First-principles data

| formula | symmetry | case | functional | result | observed |
|---|---|---|---|---|---|
| monoclinic Sc4InAlN6 | Cm, #8 | - | GGA-PBEsol | cell parameter a 10.36 angstrom; cell parameter along the b axis 3.153 angstrom; c-axis length 8.902 angstrom; density ρ 5.110 g/cm^3; average nearest-neighbour interatomic distance 2.170 angstrom; conventional unit cell angle β 114.9 degrees | - |
| NiGe2 | Cmce | +1% biaxial strain in the (001) plane | r²SCAN | cell parameter a 10.94 angstrom; cell parameter along the b axis 5.793 angstrom; c-axis length 5.687 angstrom; density ρ 7.516 g/cm^3; average nearest-neighbour interatomic distance 2.491 angstrom; min. Ge–1NN distance 2.491 angstrom | NiGe2 (Cmce): a = 10.83, b = 5.763, c = 5.762 Å (on the paper's own axes) |
| Nb2AsP | Pc | -1.5% biaxial strain in the (001) plane | GGA-PBEsol | cell parameter a 4.711 angstrom; cell parameter along the b axis 9.412 angstrom; c-axis length 6.271 angstrom; density ρ 7.521 g/cm^3; average nearest-neighbour interatomic distance 2.509 angstrom; min. As–1NN distance 2.543 angstrom | - |
| hcp Ru | - | at 4 GPa | GGA-PBEsol | cell parameter a 2.679 angstrom; c-axis length 4.236 angstrom; density ρ 12.75 g/cm^3; average nearest-neighbour interatomic distance 2.623 angstrom; min. Ru–1NN distance 2.623 angstrom; longest Ru–neighbour distance in the first coordination sphere 2.679 angstrom | Ru (P63/mmc) at ambient pressure: a = 2.704, c = 4.281 Å (293 K); Ru (hexagonal, P63/mmc) at ambient pressure: density = 12.4 g/cm³ |
| tetragonal LiInO2 | - | biaxial ε∥ = -1.2%, (001) plane | GGA-PBEsol | cell parameter a 4.287 angstrom; c-axis length 9.468 angstrom; density ρ 5.869 g/cm^3; average nearest-neighbour interatomic distance 2.150 angstrom; min. O–1NN distance 2.150 angstrom; longest O–neighbour distance in the first coordination sphere 2.196 angstrom | unstrained LiInO2 (I41/amd): a = 4.312, c = 9.342 Å (single crystal, diffraction) |
| cubic ordered Hf0.75Ti0.25N | Pm-3m, #221 | uniaxial [111] strain of -1.2% | GGA-PBEsol | cell parameter a 4.429 angstrom; density ρ 12.22 g/cm^3; average nearest-neighbour interatomic distance 2.215 angstrom; min. Hf–1NN distance 2.215 angstrom; longest Hf–neighbour distance in the first coordination sphere 2.215 angstrom; ⟨ε⊥⟩ 0.378 % | - |
| Fe2AlO4 spinel | - | - | GGA-PBEsol | cell parameter a 8.259 angstrom; density ρ 4.778 g/cm^3; average nearest-neighbour interatomic distance 1.868 angstrom; min. O–1NN distance 1.790 angstrom; longest O–neighbour distance in the first coordination sphere 1.790 angstrom | a = 8.31 Å (powder XRD) |
| trigonal ordered ZnS0.5Te0.5 | P3m1, #156 | - | GGA-PBEsol | cell parameter a 4.038 angstrom; c-axis length 6.646 angstrom; density ρ 5.139 g/cm^3; average nearest-neighbour interatomic distance 2.402 angstrom | - |
| trigonal In2Ga6Se5S3 | P3m1, #156 | biaxial ε∥ = -2.25%, (0001) plane | r²SCAN+D3(BJ) | cell parameter a 3.663 angstrom; c-axis length 32.60 angstrom; density ρ 4.992 g/cm^3; average nearest-neighbour interatomic distance 2.436 angstrom; min. Ga–1NN distance 2.352 angstrom; longest Ga–neighbour distance in the first coordination sphere 2.608 angstrom | - |
| triclinic RbCdGeAs2 | P-1, #2 | uniaxial [100] strain of -3.6% | GGA-PBE | cell parameter a 8.214 angstrom; cell parameter along the b axis 8.738 angstrom; c-axis length 8.948 angstrom; density ρ 4.858 g/cm^3; average nearest-neighbour interatomic distance 2.719 angstrom; min. Cd–1NN distance 2.672 angstrom | RbCdGeAs2 (P-1): a = 8.269, b = 8.452, c = 8.735 Å (single crystal, 173 K, single-crystal X-ray diffraction, on the paper's own axes) |
| tetragonal Pb2TiSnO6 | P4/mmm, #123 | - | r²SCAN | cell parameter a 4.021 angstrom; c-axis length 7.994 angstrom; density ρ 8.697 g/cm^3; average nearest-neighbour interatomic distance 2.140 angstrom | - |
| trigonal PtSi2C2Sn | P3m1, #156 | - | GGA-PBEsol | cell parameter a 3.094 angstrom; c-axis length 9.780 angstrom; density ρ 8.070 g/cm^3; average nearest-neighbour interatomic distance 2.022 angstrom | - |
| orthorhombic TeMoO6 | Pmm2, #25 | at 3 GPa | GGA-PBE | cell parameter a 3.786 angstrom; cell parameter along the b axis 7.561 angstrom; c-axis length 3.856 angstrom; density ρ 4.808 g/cm^3; average nearest-neighbour interatomic distance 1.856 angstrom; min. Te–1NN distance 1.893 angstrom | - |
| hexagonal Ni2In | - | - | GGA-PBE | cell parameter a 4.320 angstrom; c-axis length 5.258 angstrom; density ρ 9.075 g/cm^3; average nearest-neighbour interatomic distance 2.539 angstrom; min. In–1NN distance 2.494 angstrom; longest In–neighbour distance in the first coordination sphere 2.819 angstrom | a = 4.19, c = 5.16 Å (B8_2) |
| Ge2Si | P3m1 | - | GGA-PBEsol | cell parameter a 3.961 angstrom; c-axis length 19.37 angstrom; density ρ 4.375 g/cm^3; average nearest-neighbour interatomic distance 2.412 angstrom; min. Si–1NN distance 2.398 angstrom; longest Si–neighbour distance in the first coordination sphere 2.419 angstrom | - |
| orthorhombic Co3NiSi8 | Cmmm, #65 | biaxial ε∥ = -4.5%, (001) plane | GGA-PBEsol | cell parameter a 7.199 angstrom; cell parameter along the b axis 10.17 angstrom; c-axis length 3.896 angstrom; density ρ 5.359 g/cm^3; average nearest-neighbour interatomic distance 2.223 angstrom; min. Co–1NN distance 2.216 angstrom | - |
| orthorhombic In3GaSb2P2 | Cmm2, #35 | at 1 GPa | GGA-PBEsol | cell parameter a 8.506 angstrom; cell parameter along the b axis 8.595 angstrom; c-axis length 6.078 angstrom; density ρ 5.379 g/cm^3; average nearest-neighbour interatomic distance 2.527 angstrom; min. Ga–1NN distance 2.417 angstrom | - |
| trigonal ordered Al0.5Ga0.5Sb | P3m1, #156 | - | GGA-PBEsol | cell parameter a 4.329 angstrom; c-axis length 7.131 angstrom; density ρ 4.881 g/cm^3; average nearest-neighbour interatomic distance 2.655 angstrom | - |
| cubic LaGaO3 | Pm-3m, #221 | - | GGA-PBEsol | cell parameter a 3.866 angstrom; density ρ 7.374 g/cm^3; average nearest-neighbour interatomic distance 2.093 angstrom; min. NN distance for Ga 1.933 angstrom | LaGaO3 (perovskite, Pnma): density = 7.208 g/cm³ (from unit-cell volume) |
| orthorhombic IrMoO5 | Amm2, #38 | biaxial ε∥ = +1.6%, (001) plane | GGA-PBEsol | cell parameter a 3.815 angstrom; cell parameter along the b axis 3.967 angstrom; c-axis length 12.26 angstrom; density ρ 6.590 g/cm^3; average nearest-neighbour interatomic distance 1.902 angstrom; min. Ir–1NN distance 1.907 angstrom | - |
| orthorhombic ordered Zr0.75Ti0.25O2 | Amm2, #38 | - | r²SCAN | cell parameter a 3.559 angstrom; cell parameter along the b axis 7.085 angstrom; c-axis length 10.46 angstrom; density ρ 5.662 g/cm^3; average nearest-neighbour interatomic distance 2.007 angstrom; min. O–1NN distance 1.934 angstrom | - |
| tetragonal TiTaRu2 | P4/mmm, #123 | uniaxial [001] strain of -0.5% | GGA-PBEsol | cell parameter a 3.080 angstrom; c-axis length 6.223 angstrom; density ρ 12.12 g/cm^3; average nearest-neighbour interatomic distance 2.661 angstrom; min. Ti–1NN distance 2.644 angstrom; longest Ti–neighbour distance in the first coordination sphere 2.644 angstrom | - |
| hexagonal ordered Hg0.5Zn0.5S | P63mc, #186 | uniaxial [11-20] strain of +0.8% | r²SCAN | cell parameter a 3.965 angstrom; c-axis length 13.24 angstrom; density ρ 6.045 g/cm^3; average nearest-neighbour interatomic distance 2.389 angstrom; min. Zn–1NN distance 2.320 angstrom; longest Zn–neighbour distance in the first coordination sphere 2.403 angstrom | - |
| SnSi3C4 | P3m1 | - | GGA-PBEsol | cell parameter a 3.195 angstrom; c-axis length 10.54 angstrom; density ρ 4.471 g/cm^3; average nearest-neighbour interatomic distance 1.908 angstrom; min. Si–1NN distance 1.851 angstrom; longest Si–neighbour distance in the first coordination sphere 1.943 angstrom | - |